Computed values

crystal, symmetry, system, functional, remark, result, observed
Bi2SSeTe, R3m, -1% biaxial strain in the (0001) plane, SevenNet-l3i5+D3(BJ) (machine-learned potential), -, volume 28.6 Å³ per atom, -
Al5InGa2Sb2As6, No. 6, -, PBEsol, -, density 4.502 g/cm³; mean distance to the nearest neighbour 2.491 Å; lattice constant a 5.830 Å; lattice constant b 4.136 Å; lattice constant c 16.56 Å; β of the conventional cell 90.18 °, -
ordered Ge0.375Si0.625, No. 25, +4.5% biaxial strain in the (001) plane, Tersoff (force field), without LO-TO splitting, highest zone-center phonon 477 cm⁻¹, -
ZnWO3, No. 167, -, PBE, -, formation energy -1.53 eV per atom, -
PbCaHf2O6, No. 123, -, PBEsol, doubtful, hole mass (harmonic mean over directions) 0.518 m_e, -
MgCu2VO4, No. 187, -0.5% biaxial strain in the (0001) plane, AM05+U, doubtful, density of states within about 0.2 eV of the Fermi level 0.108 states/eV per atom, -
Li2NiMn3O8, R-3m, +1% biaxial strain in the (0001) plane, LDA+U, not the ground state, largest spin moment on one atom 3.102 μB, "unstrained LiNi0.5Mn1.5O4 (cation-ordered cubic spinel, P4332): ordered moment = 2.8 μB (for Mn, 5 K, neutron powder diffraction)"
ordered Zr0.5Ti0.5O2, No. 65, +1.6% biaxial strain in the (100) plane, PBEsol, -, volume 11.8 Å³ per atom, -
MoO3 (molybdic oxide), -, "two-dimensional structure, +0.75% biaxial strain in its plane", GLLB-SC, doubtful: the result may have an error that comes from the set-up or the analysis, electron effective mass 0.75 electron masses, -
wurtzite gallium mononitride, No. 186, -, PBEsol, -, elastic constant C33 381.9 GPa; elastic constant C44 91.49 GPa; Poisson's ratio (Hill average) 0.261; Vickers hardness (empirical estimate) 16.19 GPa; longitudinal speed of sound in a polycrystal 7.365 km/s; transverse speed of sound in a polycrystal 4.187 km/s, "C33 = 390 GPa (wurtzite, 298 K), C44 = 101 GPa (wurtzite), Poisson's ratio = 0.18 (single crystal, 298 K), Vickers hardness = 12 GPa (wurtzite, single crystal, 2 N load, average, as-grown, Vickers indentation), longitudinal speed of sound = 7.799 km/s (single crystal, average of measured single-crystal elastic constants), transverse speed of sound = 4.444 km/s (single crystal, average of measured single-crystal elastic constants)"
Fe3Co3Ga2C, No. 99, at 1.5 GPa, PBE, -, volume 11.1 Å³ per atom, -
La2ScAlO6, No. 123, at 2.5 GPa, PBEsol, -, change in volume -1.272 %, -
WMoGe2Si2, P4mm, "+1% uniaxial strain along [110], other dimensions held", PBE, -, "density of states within about 0.2 eV of the Fermi level 0.157 states/eV per atom; energy relative to the unstrained cell 1.762 meV/atom; uniaxial stress, positive in tension 3.962 GPa", -
CeCo2GeSi, No. 107, -, PBE, -, density of states within about 0.2 eV of the Fermi level 1.230 states/eV per atom; spin polarisation near the Fermi level 7.38 %; largest spin moment on one atom 0.452 μB, -
KNaH2O2, No. 6, -, PBEsol, -, calculated smallest direct gap 2.832 eV, -
Mn2Co2N, No. 65, -, PBE, -, volume 10.4 Å³ per atom, -
fluorite-type LuH2, Fm-3m, -1% biaxial strain in the (001) plane, PET-OMat-S (machine-learned potential), -, volume 10.4 Å³ per atom, unstrained LuH2 (Fm-3m): volume = 10.62 Å³/atom (diffraction)
HfNb4C2N3, R3m, "+1.6% biaxial strain in the (0001) plane, other dimensions held", PBEsol, -, mean distance to the nearest neighbour 2.221 Å; shortest distance from N to its first shell of neighbours 2.194 Å; longest distance from N to its first shell of neighbours 2.291 Å, -
ScAgSTe, Pmm2, -, PET-OMat-S+D3(BJ) (machine-learned potential), -, formation energy -0.96 eV per atom, -
ordered In0.5Ga0.5Sb, No. 156, -, vdW-DF, -, lowest optical phonon at the zone centre (negative if imaginary) 34.30 cm⁻¹, -
Pb2ZrTiO6 (lead zirconate titanate 50/50), No. 123, -, LDA, -, volume 12.8 Å³ per atom, -
SnSi5C6, No. 156, +1.2% biaxial strain in the (0001) plane, GFN1-xTB (tight binding), -, calculated smallest direct gap 2.607 eV, -
ordered Ga0.875Al0.125P, No. 115, -, PBEsol, -, electron effective mass 0.32 electron masses, -
LiNi3Cu3Ga, No. 38, -, r²SCAN+rVV10, doubtful: it includes the strain energy of another functional's geometry, formation energy -0.10 eV per atom, -
Mo2Co, No. 225, at 4 GPa, AM05, -, density of states within about 0.2 eV of the Fermi level 1.254 states/eV per atom, -
Ta2WRu, P4/mmm, "+3% uniaxial strain along [110], other dimensions held", PBEsol, without LO-TO splitting, highest zone-center phonon 204 cm⁻¹, -
Si4C3Ge, No. 38, -, r²SCAN, -, longest distance from Ge to its first shell of neighbours 2.222 Å, -
CoNiGeSi, No. 4, -1.5% biaxial strain in the (100) plane, PW91, -, density of states at the Fermi level 0.479 states/eV per atom, -
CaNi2Zn3, No. 191, -, PBE, -, largest spin moment on one atom 0.000 μB, -
AuAlSe2, No. 31, +1.2% uniaxial strain along [100], LDA, -, electron effective mass 0.27 electron masses, -
GeBi3SbTe7, No. 156, -, LDA, -, formation energy -0.17 eV per atom, -
Pb7S4Se3, R-3m, -, PET-OMat-S (machine-learned potential), -, formation energy -0.56 eV per atom, -